PbAl4O7 (C2/c), compare: mixture
functional: DFT (LDA)
V_LDA: 12.89 Å3/atom
LDA-calculated formation enthalpy ΔHf at 0 K: -2.977 eV atom⁻¹

LaCeO2 (P-6m2), compare: mixture
functional: DFT (LDA)
V_LDA: 18.31 Å3/atom
LDA-calculated formation enthalpy ΔHf at 0 K: -2.959 eV atom⁻¹
largest magnetic moment on any atom from DFT-LDA: 0.66 μB

Cs11Sb3O13 (P1), compare: mixture
functional: DFT (LDA)
V_LDA: 25.30 Å3/atom
LDA-calculated formation enthalpy ΔHf at 0 K: -1.694 eV atom⁻¹

Sn16OTe15 (Im-3m), compare: mixture
functional: DFT (LDA)
V_LDA: 29.31 Å3/atom
LDA-calculated formation enthalpy ΔHf at 0 K: -0.272 eV atom⁻¹

NiTe3 (P-3m1), compare: mixture
functional: DFT (LDA)
V_LDA: 23.45 Å3/atom
LDA-calculated formation enthalpy ΔHf at 0 K: -0.139 eV atom⁻¹

LaRuSi2 (Cmcm), compare: structure
functional: DFT (LDA)
V_LDA: 18.31 Å3/atom
LDA-calculated formation enthalpy ΔHf at 0 K: -0.847 eV atom⁻¹

Lu14Si14O47 (Cm), compare: mixture
functional: DFT (LDA)
V_LDA: 12.35 Å3/atom
LDA-calculated formation enthalpy ΔHf at 0 K: -3.483 eV atom⁻¹

Mg2Ni3Cu (R-3m), compare: elements
functional: DFT (LDA)
V_LDA: 12.49 Å3/atom
LDA-calculated formation enthalpy ΔHf at 0 K: -0.197 eV atom⁻¹

magnesium tantalate (P321), compare: structure
functional: DFT (LDA)
V_LDA: 11.12 Å3/atom
LDA-calculated formation enthalpy ΔHf at 0 K: -3.169 eV atom⁻¹
experiment: MgTa2O6 (P42/mnm): volume = 11.38 Å³/atom (diffraction)

Na2As7Te12 (C2/m), compare: mixture
functional: DFT (LDA)
V_LDA: 26.35 Å3/atom
LDA-calculated formation enthalpy ΔHf at 0 K: -0.112 eV atom⁻¹

Fe2TiSi (Fm-3m), compare: elements
functional: DFT (LDA)
V_LDA: 10.84 Å3/atom
LDA-calculated formation enthalpy ΔHf at 0 K: -0.788 eV atom⁻¹

Ba2La2Cu5Au (P-3m1), compare: mixture
functional: DFT (LDA)
V_LDA: 24.80 Å3/atom
LDA-calculated formation enthalpy ΔHf at 0 K: -0.218 eV atom⁻¹

W4Mo4Re3Si22 (C2/m), compare: mixture
functional: DFT (LDA)
V_LDA: 13.00 Å3/atom
LDA-calculated formation enthalpy ΔHf at 0 K: -0.473 eV atom⁻¹

DyFeSi (P4/nmm), compare: mixture
functional: DFT (LDA)
remark: 4f levels left out
V_LDA: 16.50 Å3/atom
LDA-calculated formation enthalpy ΔHf at 0 K: -0.705 eV atom⁻¹

La2MgSi2 (P4/mbm), compare: mixture
functional: DFT (LDA)
V_LDA: 23.92 Å3/atom
LDA-calculated formation enthalpy ΔHf at 0 K: -0.669 eV atom⁻¹

Sc9V6C14 (C2/m), compare: mixture
functional: DFT (LDA)
V_LDA: 10.91 Å3/atom
LDA-calculated formation enthalpy ΔHf at 0 K: -0.627 eV atom⁻¹